When PtC2O4 (P21/c) is calculated with DFT-HSE06, the calculated min. direct gap is 2.700 eV and the median ħω of optical transitions is 8.958 eV.
When MoSnTe4 (Cmc21) is calculated with DFT-HSE06, the net magnetization is 0.23 μ_B/atom.
We ran revPBE0 on HfGeSeTe3 (Cmc21) and found that its calculated min. direct gap is 1.738 eV.
We ran SCAN on WRu (Pm-3m) (constrained to the TiRu lattice) and found that its net magnetization is 0.39 μ_B/atom.
We ran WC on high-temperature cubic Ni3Sn and found that its V/N is 12.5 A^3/atom. In experiments on Ni3Sn (Fm-3m), the volume is 13.37 Å³/atom (diffraction).
We ran DFT-r2SCAN on PdNiSn2 (P4mm) (+4.5% biaxial strain in the (001) plane) and found that its unit-cell edge length a is 3.824 Å, its unit-cell parameter c is 5.253 Å, its theoretical density is 8.700 g/cm³, its average nearest-neighbor distance is 2.596 Å, its shortest bond length from Ni to its first coordination sphere is 2.615 Å and its maximum first-shell Ni–neighbour separation r_max is 2.818 Å.
When MnPt6In (P4/mmm) is calculated with MS-B86bl, the formation energy is -0.42 eV/atom.
When Rb2GeSb2 (Ibam) (constrained to the Rb2SnSb2 lattice) is calculated with DFT-PBEsol, the compression modulus is 11 GPa.
When C2F6Hg2O6S2 (P-1) is calculated with HSE06+D3(BJ) (remark: doubtful), the electron effective mass is 6.43 m_e.
When Na3ScCl6 (R3) is calculated with DFT-HSE06, the calculated bandgap is 5.78 eV.
When W (Fd-3m) ((001) biaxial strain, ε = +0.75%) is calculated with r²SCAN+rVV10, the N(E) within ~0.2 eV of E_F is 1.351 states/eV per atom.
We ran SevenNet-l3i5 (machine-learned potential) on Ba2SrIrS6 (Fm-3m) (remark: without LO-TO splitting) and found that its highest Γ-point phonon frequency is 401 1/cm.